formula	symmetry	system	measured	functional	volume [Å3/atom]
B2 TiRu	-	under uniaxial strain of -1% in the [111] direction	unstrained TiRu (Pm-3m): volume 14.42 Å³/atom (diffraction)	SCAN+rVV10	14.2
SrAl2P2	P63/mmc	-	-	r2SCAN+D3(BJ)	22.4
monoclinic Cs2 Hg1 Se2	C2/m, no. 12	(001) biaxial strain, ε = +2.4%	unstrained Cs2 Hg1 Se2 (Pbam): volume 39.83 Å³/atom (100 K, diffraction)	DFT (PBEsol)	43.4
tetragonal Ag1 F2 Li1 Pb2 Te2	P4̄m2, no. 115	-	-	DFT (PBEsol)	21.6